## pyrochlore Sc₂Si₂O₇
HSE06 results
computed minimum direct energy gap: 5.75 eV

## hexagonal Nd₃Tb₃CrBiTe [P6̄]
PBEsol results
shear modulus μ: 30 GPa
tensile modulus: 76 GPa

## ScTi3Sb4 [P-3m1]
r2SCAN+rVV10 results
net magnetization: 0.00 μ_B/atom

## orthorhombic cesium manganese sulfide Cs₂Mn₃S₄ [Ibam]
r2SCAN results
V/N: 26.5 Å³ per atom
experimental value: volume 26.86 Å³/atom (diffraction)

## triclinic Ca₄Mg₃FeSi₈O₂₄ [P1]
r2SCAN+U results
remark: the magnetic order is undecided
site magnetic moment (max.): 3.45 μB
magnetization: 0.11 T
E(lowest non-FM order) − E(FM): -1 meV per magnetic atom

## hexagonal titanium niobium manganese germanide TiNbMn₂Ge₂ [P6̄2m]
r2SCAN results
V/N: 15.3 Å³ per atom

## monoclinic barium cobalt platinum oxide BaCoPtO₄ [Cm]
r2SCAN+U results
density: 7.70 g cm⁻³
decomposition energy ΔE_d (compound minus competing phases): 59 meV per atom

## arsenopyrite-type FeAsTe
r2SCAN results
site magnetic moment (max.): 1.21 μB
magnetization: 0.00 T
Fermi-level spin polarization magnitude: 0.00 %
E(lowest non-FM order) − E(FM): -30 meV per magnetic atom

## tetragonal lanthanum hafnium niobium oxide LaHfNbO₅ [P4₂/m]
r2SCAN results
density: 7.54 g cm⁻³
decomposition energy ΔE_d (compound minus competing phases): 339 meV per atom
cohesive energy of the solid: 7.01 eV atom⁻¹

## monoclinic gadolinium molybdenum oxide GdMoO₅ [P2₁/c]
r2SCAN results
remark: not an altermagnet
spin polarisation of the current along its most favourable direction: 0.00 %
maximum altermagnetic spin splitting: 0.00 eV
average altermagnetic (AM) splitting of opposite-spin bands: 0.000 eV

## monoclinic AgO
HSE06 results
computed E_g: 0.87 eV
experimental value: band gap 1.0 eV (lower end of a quoted experimental range)

## wurtzite MnSe
r2SCAN results
ΔH_f: -0.94 eV atom⁻¹
experimental value: MnSe (Fm-3m): formation enthalpy -154.9 kJ/mol, or -0.8027 eV/atom

## orthorhombic LaAl₂PBr₆ [Ccce]
r2SCAN+rVV10 results
ΔH_f: -1.44 eV atom⁻¹

## Nb2FeCo [Cm]
r2SCAN results
density: 8.61 g cm⁻³
decomposition energy ΔE_d (compound minus competing phases): 56 meV per atom
cohesive energy of the solid: 5.62 eV atom⁻¹
electronic density of states at the Fermi level N(E_F): 0.84 per eV per atom

## orthorhombic bismuth copper nickel oxide BiCuNi₂O₆ [Pnma]
r2SCAN+U+rVV10 results
site magnetic moment (max.): 1.76 μB
magnetization: 0.62 T

## tetragonal cesium lithium chloride CsLiCl₂ [P4/nmm]
PBE0 results
V/N: 28.9 Å³ per atom